1. ordered GaTe0.5S0.5 [Fmmm, orthorhombic]: HSE theoretical minimum direct band gap 0.304 eV
2. B1 K1 N2 Na2 [I4/mmm, tetragonal]: RPBE theoretical minimum direct band gap 2.119 eV
3. 3C-silicon carbide, +0.75% uniaxial strain parallel to [110]: GW (G₀W₀@PBEsol) theoretical minimum direct band gap 5.512 eV; vs lab value: unstrained SiC (3C, F-43m): smallest direct gap 6.0 eV (298 K)
4. ordered Mg0.25Zn0.75O [Pm, monoclinic], -0.75% isotropic strain within the (010) plane: PBEsol+D3 theoretical minimum direct band gap 1.252 eV; vs lab value: Mg0.25Zn0.75O (alloy, P63mc): band gap 3.83 eV (film, optical absorption)
5. ordered Sr0.5Ca0.5O [P4/mmm, tetragonal]: HSE06@PBE theoretical minimum direct band gap 5.224 eV
6. Al1 B5 P6 [P-62m, hexagonal], under 2 GPa: PBE0@PBE theoretical minimum direct band gap 1.447 eV
7. Al1 Ga1 In2 O6 [R3, rhombohedral], +3% uniaxial strain parallel to [11-20]: GW (G₀W₀@PBE) theoretical minimum direct band gap 3.534 eV
8. Cd1 O2 Sn1 [P4mm, tetragonal]: HSE06@PBE theoretical minimum direct band gap 1.407 eV
9. lithium metaborate [I-42d, tetragonal]: LDA theoretical minimum direct band gap 7.172 eV; vs lab value: LiBO2 (P21/c): optical gap 7.56 eV (vacuum-UV transmission cutoff)
10. Ge1 Ti1 [F-43m, cubic], in the SnGe lattice: LDA theoretical minimum direct band gap 0.310 eV
11. rhombohedral perovskite potassium niobate, -2% uniaxial strain parallel to [11-20]: HSE06@PBE theoretical minimum direct band gap 4.529 eV
12. molybdenum sulfide selenide [C2/m, monoclinic]: HSE06@PBE theoretical minimum direct band gap 1.931 eV
13. ScInGa2N4 [R3m]: GGA-PBEsol theoretical minimum direct band gap 1.540 eV
14. ordered Si0.5Ge0.5 [P3m1, trigonal]: GGA-PBEsol theoretical minimum direct band gap 0.867 eV
15. B1 silver bromide, under 4 GPa: LDA theoretical minimum direct band gap 2.878 eV; vs lab value: AgBr (phase not stated) at ambient pressure: smallest direct gap 4.44 eV (4.2 K, exciton peak plus binding energy, optical absorption)
16. Al2 As3 Ga1 [I-4m2, tetragonal]: GW (G₀W₀@PBE) theoretical minimum direct band gap 2.099 eV
17. ordered Mg0.5Cd0.5Se [P3m1, trigonal]: r²SCAN theoretical minimum direct band gap 1.813 eV
18. Ge1 Li8 O6 [P6_3cm, hexagonal], +0.5% uniaxial strain parallel to [1-100]: HSE06@PBE theoretical minimum direct band gap 5.404 eV
19. Al2 As5 Ga2 In1 [Imm2, orthorhombic]: GGA-PBE theoretical minimum direct band gap 0.437 eV
20. Hf1 Se1 Te1, isolated sheet, under an in-plane biaxial strain of +6%: GGA-PBE theoretical minimum direct band gap 0.897 eV
21. Al1 B1 N2 [P3m1, trigonal], +1% isotropic strain within the (0001) plane: HSE06@PBE theoretical minimum direct band gap 6.384 eV
22. ordered Ge0.75Si0.25O2 [R-3, rhombohedral], +1.6% uniaxial strain parallel to [1-100]: PBE0@PBE theoretical minimum direct band gap 3.886 eV
23. Al1 Ga1 In1 P3 [P3m1, trigonal], -1% isotropic strain within the (10-10) plane: GGA-PBEsol theoretical minimum direct band gap 1.056 eV
24. NaLi2H3 [P-3m1]: GGA-PBE theoretical minimum direct band gap 3.847 eV
25. potassium calcium iodide [P4/mbm, tetragonal]: HSE06@PBE theoretical minimum direct band gap 4.533 eV
26. LiBiSe2 [R-3m]: r²SCAN theoretical minimum direct band gap 1.389 eV
27. hexagonal BTO, +2% uniaxial strain parallel to [0001]: GGA-PBE theoretical minimum direct band gap 1.891 eV; vs lab value: unstrained BaTiO3 (tetragonal, P4mm): smallest direct gap 3.13 eV (single crystal, 298 K, from k^2 extrapolation, optical absorption edge)
28. Cl1 I1 Na6 O2 [P4/mmm, tetragonal]: GGA-PBE theoretical minimum direct band gap 1.982 eV
29. Ag1 Cl2 Na1 [P-3m1, trigonal], -1.5% isotropic strain within the (0001) plane: LDA theoretical minimum direct band gap 1.325 eV
30. xenotime-type scandium phosphate, +0.75% uniaxial strain parallel to [110]: HSE theoretical minimum direct band gap 7.117 eV
31. Mg4GeSiO8 [P3m1]: AM05 theoretical minimum direct band gap 3.745 eV
32. Al1 Ga1 O3 [Cm, monoclinic]: r²SCAN theoretical minimum direct band gap 3.756 eV; vs lab value: Al1 Ga1 O3 (alloy, R-3c): band gap 6.45 eV (film, XPS energy-loss onset)